Calculations on AlB5N6 (Amm2, #38) (at 4.5 GPa) with DFT-LDA yield a calculated minimum vertical band gap of 2.631 eV.

With SevenNet-0 (machine-learned potential), we obtain for RuNiCuAl (P4mm, #99) (-1% uniaxial strain along [001]) (remark: doubtful: it relaxed to a cell whose proportions differ from the given one's by over 8%) a strain energy per atom of 0.207 meV/atom and an axial stress under uniaxial loading (tensile positive) of -0.538 GPa.

Calculations on LaAlY2O6 (P3m1, #156) with SevenNet-l3i5 (machine-learned potential) yield a ΔHf of -3.08 eV per atom.

Calculations on Hf4CdSnC2 (P-6m2, #187) with DFT-LDA yield a ΔHf of -0.76 eV per atom.

With PW91, we obtain for CeFeSi (P4/nmm, #129) a largest atomic spin magnetic moment of 0.000 μB.

Calculations on Sc2TlBi3 (P-6m2, #187) with PET-OMat-S (machine-learned potential) yield an arithmetic mean of the Voigt and Reuss shear moduli of 4.49 GPa, an aggregate Young's modulus Y (VRH) of 12.88 GPa, a C11 of 40.72 GPa, a C12 of 36.55 GPa, a C13 of 26.46 GPa and a C33 of 40.35 GPa.

When Au (Fm-3m) is measured, the bulk modulus is 173 GPa. Calculations on 4H-Au (P63/mmc, #194) with GGA-PBEsol yield a bulk modulus B of 175 GPa.

With GGA-PBE, we obtain for WNBr (Cmmm, #65) a mean atomic volume of 16.7 Å^3/atom.

With GGA-PBEsol, we obtain for ordered NiSe0.5S0.5 (P-6m2, #187) a DOS near EF (about ±0.2 eV) of 0.643 states/eV per atom, a mean carrier speed at the Fermi energy of 3.660 10⁵ m/s, an arithmetic mean of the Voigt and Reuss shear moduli of 13.89 GPa, an aggregate Young's modulus Y (VRH) of 40.39 GPa, a C11 of 190.3 GPa and a C12 of 142.9 GPa.

With GGA-PBE, we obtain for an atomically thin sheet of CrNbTe4 a DOS near EF (about ±0.2 eV) of 0.445 states/eV per atom, a spin polarisation near the Fermi level of -17.54 % and a largest atomic spin magnetic moment of 2.498 μB.

Calculations on ordered PtSe1.5Te0.5 (P-3m1, #164) (-2% biaxial strain in the (0001) plane) with PBE+D3(BJ) (remark: doubtful: it relaxed to a cell whose proportions differ from the given one's by over 8%) yield a mean atomic volume of 20.5 Å^3/atom.

Calculations on Sc2InBN4 (R-3m) with GGA-PBEsol (remark: doubtful: the cell is unstable against strain in DFT) yield a C11 of 10.58 GPa, a C12 of 532.3 GPa, a C13 of 122.4 GPa, a C33 of 403.4 GPa and a C44 of 6.82 GPa.

Calculations on Heusler Co2FeGe (Fm-3m, #225) with GGA-PBEsol yield a mean atomic volume of 11.4 Å^3/atom.

With LDA (VWN), we obtain for Ge2SbAlTe5 (P3m1) a calculated E_gap of 0.00 eV.

Measurements on Mg2TiO4 (alloy, Fd-3m) find a highest zone-centre phonon of 728 cm⁻¹ (Raman spectroscopy). Calculations on normal spinel Mg2TiO4 with PBEsol+D3(BJ) (remark: without LO-TO splitting) yield a highest-frequency Γ mode without LO–TO splitting of 782 cm-1.

With PBE+U, we obtain for BiTlCo2O6 (P4mm, #99) a largest atomic spin magnetic moment of 2.890 μB.

Calculations on SrAu2O4 (I41/a, #88) with GGA-PBE (remark: doubtful: it includes the strain energy of another functional's geometry) yield a ΔHf of -1.12 eV per atom.

Calculations on SbP4TaO10 (Pc, #7) with GGA-PBE yield a CBM effective mass of 2.10 mₑ.

Calculations on Zr3CN2 (C2/m) (+5.4% shear strain between [001] and [010]) with WC yield a DOS near EF (about ±0.4 eV) of 0.286 states/eV per atom.

Calculations on SnC7 (Cm, #8) with GFN1-xTB (tight binding) (remark: doubtful: it relaxed to a cell whose proportions differ from the given one's by over 8%; without LO-TO splitting) yield a highest-frequency Γ mode without LO–TO splitting of 1385 cm-1.

As measured, Fe5B2Si (I4/mcm) has a = 5.551, c = 10.336 Å (tetragonal Cr5B3 type, 300 K, powder XRD). With GGA-PBE, we obtain for Fe5B2Si (I4/mcm) a lattice constant a of 5.507 Å, a unit-cell edge length c of 10.30 Å, a crystal density of 6.994 g/cm^3, a mean nearest-neighbour distance of 2.101 Å, a shortest Si–X distance (X in the first shell) of 2.359 Å and a maximum first-shell bond length around silicon of 2.575 Å.

With PBE+D3(BJ), we obtain for PbSnAs2 (R3m, #160) a mean atomic volume of 33.6 Å^3/atom.

Calculations on Ag2GeWSe6 (R3, #146) with GGA-PBEsol yield a crystal density of 7.120 g/cm^3, a mean nearest-neighbour distance of 2.484 Å, a lattice constant a of 6.533 Å and a mean bond length between the Ag site and its 6 nearest neighbours of 2.731 Å.

Calculations on Ba2LaNbO6 (C2/m, #12) with GGA-PBEsol yield a crystal density of 6.332 g/cm^3, a mean nearest-neighbour distance of 2.167 Å, a lattice constant a of 10.43 Å, a unit-cell edge length b of 6.037 Å, a unit-cell edge length c of 6.130 Å and a β (conventional cell) of 125.0 deg.